First-principles data

With r2SCAN, we obtain for orthorhombic Sn2SbBr (space group #38) (external pressure of 1.5 GPa) a DOS within ~0.2 eV of EF of 0.282 states/eV per atom and an average electron speed at the Fermi level of 5.786 10⁵ m/s.
Calculations on monoclinic ZrPtS4 (space group #12) ((100) plane strained biaxially by +1.5%, remaining dimensions unchanged) with HSE06@PBE yield a calculated electronic band gap of 1.14 eV.
With Tersoff (force field), we obtain for wurtzite ZnO (space group P63mc) (+3% biaxial strain in the (0001) plane) an energy relative to the unstrained structure of 14.57 meV per atom and a mean biaxial stress (tension positive) of 6.503 GPa.
Calculations on Nb3TaC3Si (space group P3m1) with LDA (remark: doubtful: it includes the strain energy of another functional's geometry) yield a heat of formation of -0.66 eV per atom.
Calculations on Zn5S3Se2 (space group Cm) (+3% uniaxial strain along [001], other dimensions held) with Stillinger-Weber (force field) yield an energy relative to the unstrained structure of 7.815 meV per atom and a stress along the uniaxial loading direction (positive for tension) of 3.890 GPa.
With r2SCAN, we obtain for hexagonal Zr3Al3C5 (space group #194) ((10-10) plane strained biaxially by -3%) a volume of 11.6 Å³/atom.
With PBE0, we obtain for rhombohedral Sn3MgO4 (space group #160) a calculated electronic band gap of 2.53 eV.
Calculations on orthorhombic FePdNi2 (space group #25) (+2.25% [010]/[100] shear strain) with PBEsol yield a calculated electronic band gap of 0.00 eV.
With r2SCAN, we obtain for a sheet of ZrNCl (+1.5% uniaxial strain in its plane, at right angles to a shortest lattice vector, other dimensions held) a lowest q = 0 optical phonon frequency ν_opt (minus sign if imaginary) of 121.6 1/cm.
Calculations on trigonal InGaN2 (space group #156) ((0001) plane strained biaxially by +1.2%) with HSE06@PBE yield a calculated electronic band gap of 1.25 eV. In experiments on In0.5Ga0.5N (alloy, wurtzite, P63mc), the band gap is 1.75 eV (film, 295 K, optical absorption).
With LDA, we obtain for orthorhombic MnFePd3Ni3 (space group #47) (+0.8% strain applied along the [010] axis) a DOS within ~0.2 eV of EF of 0.759 states/eV per atom, a spin polarization ratio near the Fermi energy of -36.27 % and a maximum spin magnetic moment on a single atom of 3.600 μ_B.
Calculations on GaAlN2 (space group P3m1) with PBEsol+D3 yield a GH of 112.7 GPa, a Hill-averaged Young's modulus of 284.6 GPa, a c11 of 367.5 GPa, a c12 of 137.6 GPa and a c13 of 100.5 GPa.
Calculations on tetragonal BaSrTi2O6 (space group #107) with PBEsol yield a calculated electronic band gap of 1.85 eV. Measurements on BaSrTi2O6 (alloy, Pm-3m) find a band gap of 3.46 eV (film, optical absorption edge).
With SevenNet-l3i5 (machine-learned potential), we obtain for wolframite-type ScNbO4 (space group #13) a volume of 12.1 Å³/atom.
With HSE06, we obtain for a sheet of GeS (on the lattice of GeSe) a calculated Eg^dir of 2.142 eV.
Calculations on hexagonal IrPtGa6 (space group #187) (external pressure of 4 GPa) with PBEsol yield a volume of 15.7 Å³/atom.
Calculations on MgZn4S5 (space group R3m) (on the lattice of CdZn4S5) with PW91 yield a calculated electronic band gap of 2.16 eV.
With GLLB-SC, we obtain for vacancy-ordered double perovskite Cs2ZrI6 ((001) plane strained biaxially by +1.6%) a calculated electronic band gap of 3.06 eV.
Calculations on orthorhombic Ge3SSe2 (space group #71) with PBE yield a volume of 21.8 Å³/atom.
Calculations on alpha-Hf with optB88-vdW yield a volume of 22.4 Å³/atom. Measurements on Hf (P63/mmc) find a volume of 22.35 Å³/atom (diffraction).
Calculations on rhombohedral RuVO3 (space group #161) with PET-OMat-S (machine-learned potential) yield a volume of 10.5 Å³/atom.
Calculations on hexagonal YTe (space group #187) with PET-OMAD-S (machine-learned potential) yield a heat of formation of -1.40 eV per atom.
With LDA, we obtain for BaSnTe2 (space group R-3m) a calculated Eg^dir of 1.212 eV.
Calculations on HfSiC2 (space group P63mc) (+1.6% biaxial strain in the (0001) plane, other dimensions held) with PBE (remark: doubtful) yield a directionally averaged hole effective mass (harmonic mean) of 1.311 m0.